Simulation summary

Formula, Space group, Case, measured, Functional, Remark, Magnetic moment [μ_B/atom]
rhombohedral La2FeZnO6, R-3, -, -, mBEEF, -, 0.20
cubic VCr, Pm-3m, constrained to the VMo lattice, -, mBEEF, -, 0.00
tetragonal perovskite SrRuO3, I4/mcm, uniaxially strained by +2% along [001], "SrRuO3 (Pnma): net moment = 0.324 μB/atom (roughly, extrapolated to 0 K, by SQUID magnetometry, on a single crystal)", mBEEF, -, 0.40
trigonal Fe2Co3Ge, P-3m1, uniaxially strained by -1% along [0001], -, r2SCAN, -, 1.83
tetragonal Hf4VRu, P4/mmm, -, -, r2SCAN, not the ground state, 0.60
MgMnTeO6, P312, -, -, mBEEF, not the ground state, 0.33
Ba2RuAlO6, Fm-3m, +4.5% shear strain between [110] and [001], -, PBEsol, not the ground state, 0.28
FeAlF5, Immm, -, -, PBEsol, -, 0.57
monoclinic Cu2Br3Cl, Pm, -, -, rVV10, -, 0.12
FePb2, Fmmm, -, -, LDA, -, 0.00
MgMn5SSe5, Cm, on the lattice of Ca5MgSSe5, -, N12, -, 2.04
rhombohedral BaRu2Sn, R-3m, -, -, PBEsol+SOC, -, 0.23
tetragonal Sc2CrAuC, P4/mmm, at p = 4 GPa, -, PBEsol+SOC, -, 0.37
tetragonal TiCoAl2, P4/mmm, -, -, rSCAN, -, 0.41
monoclinic NiPSe3, C2/m, "ε_biax = +3.6% in the (001) plane, all other strains zero", -, optB86b-vdW, not the ground state, 0.34
VFe4Pd, F-43m, on the lattice of NbFe4Pd, -, r2SCAN, doubtful, 1.36
rhombohedral Na2RuBr6, R-3, -, -, r2SCAN, -, 0.22
hexagonal FeGe, P6/mmm, +1.5% (10-10) biaxial strain, "unstrained FeGe (cubic B20, P213): saturation moment per atom = 0.5 μB", r2SCAN, -, 1.14
MnPtH6, R-3, -, -, LDA, -, 0.00
cubic MnGa, P213, at p = 15 GPa, -, HSE06, -, 1.64
Ba2V2Se2OF2, I4/mmm, +0.75% uniaxial strain along [100], -, PBEsol, not the ground state, 0.27
MoTeS4, P2/m, +3% biaxial strain in the (100) plane, -, rVV10, doubtful: it relaxed to a cell whose proportions differ from the given one's by over 8%, 0.08
orthorhombic Mn3Co5RuBi3, Imm2, -, -, PBEsol, -, 1.42
trigonal Pd4CuIn, P3m1, -, -, HSE06, doubtful, 0.14
triclinic LiSrCuCl5F, P1, -, -, HSE06, -, 0.22
orthorhombic Y2TiIn2, Immm, constrained to the Y2ScIn2 lattice, -, LDA (VWN), -, 0.29
rhombohedral CrSiTe3, R-3, uniaxially strained by +0.8% along [1-100], "unstrained CrSiTe3 (layered van der Waals honeycomb, R-3): saturation moment per atom = 0.6 μB (single crystal, 2 K, isothermal magnetization)", r2SCAN+rVV10, -, 0.60
hexagonal Dy2Ni2Te, P-6m2, -, -, PBEsol, -, 1.92
tetragonal ScMnPt2, I4/mmm, constrained to the TiMnPt2 lattice, -, AM05, -, 1.02
K2SrCdNiS4, Cm, -, -, N12-SX, -, 0.22
tetragonal CoNi2, I4/mmm, -1% (001) biaxial strain, -, PBEsol, -, 0.98
tetragonal Rb2VF4, I4/mmm, +1% (001) biaxial strain, -, WC, -, 0.00